Simulation summary

Formula & Space group & Case & measured & Theory & Result \\
\hline
TlGaSSe & P6_3mc & +3.6% biaxial strain in the (0001) plane & - & rVV10 & calculated lowest direct band-gap energy E_dir 0.174 eV \\
WSSe & P-6m2 & +1.2% shear strain between [1-100] and [0001] & WSSe (alloy, P63/mmc): optical gap = 1.77 eV (1 layer, micro-photoluminescence peak) & HSE06+D3 & calculated lowest direct band-gap energy E_dir 1.345 eV; energy difference ΔE with respect to the unstrained lattice 0.135 meV per atom; shearing stress 0.156 GPa \\
caesium zirconium chloride & P-3m1 & +1% uniaxial strain along [1-100] & Cs2ZrCl6 (Fm-3m): optical gap = 4.77 eV (nanostructure, UV-visible absorption onset) & HSE12+SOC & calculated lowest direct band-gap energy E_dir 5.510 eV; energy difference ΔE with respect to the unstrained lattice 0.188 meV per atom; applied uniaxial stress (σ > 0 for tension) 0.184 GPa \\
CuBS2 & I-42d & - & optical gap = 3.61 eV (at an unstated temperature, by diffuse reflectance, on a powder) & HSE06 & calculated lowest direct band-gap energy E_dir 2.763 eV \\
wurtzite cadmium(II) sulfide & - & -2.25% uniaxial strain along [1-100] & unstrained CdS (P63mc): band gap = 2.5 eV & HSE06 & calculated lowest direct band-gap energy E_dir 2.124 eV; energy difference ΔE with respect to the unstrained lattice 2.123 meV per atom; applied uniaxial stress (σ > 0 for tension) -1.144 GPa \\
NaMg2AlSe4 & I-42m & - & - & HSE06 & calculated lowest direct band-gap energy E_dir 3.576 eV \\
NaBaAs & P4/nmm & - & - & B3PW91 & calculated lowest direct band-gap energy E_dir 1.650 eV \\
InGaB2N4 & Amm2 & - & - & PBEsol & calculated lowest direct band-gap energy E_dir 1.805 eV \\
zirconium orthogermanate & C222_1 & on the lattice of TiGeO4 & - & MGGAC & calculated lowest direct band-gap energy E_dir 5.718 eV \\
In6P5Sb & P3m1 & - & In6P5Sb (alloy, F-43m): band gap = 1.03 eV (film, 10 K, fit to optical absorption spectrum) & revM11 & calculated lowest direct band-gap energy E_dir 4.087 eV \\
ZnGeTe2 & R3m & - & - & HSE06 & calculated lowest direct band-gap energy E_dir 1.773 eV \\
Li2HgSe & Fm-3m & - & - & evGW0@r²SCAN & calculated lowest direct band-gap energy E_dir 0.203 eV \\
stannite-type CZGeS & - & +1.6% uniaxial strain along [001] & unstrained Cu2ZnGeS4 (stannite, I-42m): band gap = 2.25 eV (300 K, direct) & SCAN & calculated lowest direct band-gap energy E_dir 0.718 eV \\
RbCaH2F & P4/mmm & +0.8% uniaxial strain along [100] & - & HSE06 & calculated lowest direct band-gap energy E_dir 4.247 eV \\
Li2TlPO4 & I-42m & -1.5% uniaxial strain along [100], other dimensions held & - & r2SCAN & calculated lowest direct band-gap energy E_dir 3.843 eV \\
Sb2Ge2O7 & C2/m & at 12 GPa & - & HSE06 & calculated lowest direct band-gap energy E_dir 2.614 eV \\
ScZnAlO4 & R3m & -3.6% uniaxial strain along [0001], other dimensions held & - & PBE0 & calculated lowest direct band-gap energy E_dir 6.061 eV \\
Sc2InN3 & Immm & - & - & HSE06 & calculated lowest direct band-gap energy E_dir 2.892 eV \\
Mg5ZnO6 & P4/mmm & at 1.5 GPa & - & r²SCAN0 & calculated lowest direct band-gap energy E_dir 6.860 eV \\
Ge2Sn4Se5Te & P3m1 & - & - & HSE12 & calculated lowest direct band-gap energy E_dir 0.616 eV \\
ordered Cd0.25Hg0.75Se0.5S0.25Te0.25 & Cm & - & - & HSE12 & calculated lowest direct band-gap energy E_dir 0.495 eV \\
SnHfO3 & R3m & -1.5% biaxial strain in the (0001) plane & - & WC & calculated lowest direct band-gap energy E_dir 2.741 eV \\
ZrPt2S2Se4 & C2/m & - & - & r²SCANh & calculated lowest direct band-gap energy E_dir 1.418 eV \\
BeCdZn2Se4 & Pmm2 & - & - & TASK & calculated lowest direct band-gap energy E_dir 2.846 eV \\
ordered AlP0.4As0.6 & I-4m2 & on the lattice of Ga5P2As3 & - & PBE0 & calculated lowest direct band-gap energy E_dir 2.940 eV \\
CuAgGa2Br8 & C2 & - & - & HSE06 & calculated lowest direct band-gap energy E_dir 3.454 eV \\
Cs2MgH4 & I4/mmm & - & - & PBEsol & calculated lowest direct band-gap energy E_dir 3.112 eV \\
CuAgGeS2Te & Cm & - & - & HSE06 & calculated lowest direct band-gap energy E_dir 1.190 eV \\
Ge4RuP4 & P1 & - & - & DD-r²SCANH & calculated lowest direct band-gap energy E_dir 1.873 eV \\
ordered MgTe0.25Se0.75 & Pm-3m & +2% biaxial strain in the (111) plane & - & HISS & calculated lowest direct band-gap energy E_dir 2.184 eV; energy difference ΔE with respect to the unstrained lattice 7.105 meV per atom; average in-plane stress (tensile positive) 2.527 GPa \\
Mg2CdO3 & P-3m1 & at 4 GPa & - & HSE12 & calculated lowest direct band-gap energy E_dir 4.469 eV \\
delafossite YCuO2 & R-3m & +2% biaxial strain in the (11-20) plane & - & DD-RSH-CAM+SOC & calculated lowest direct band-gap energy E_dir 5.180 eV \\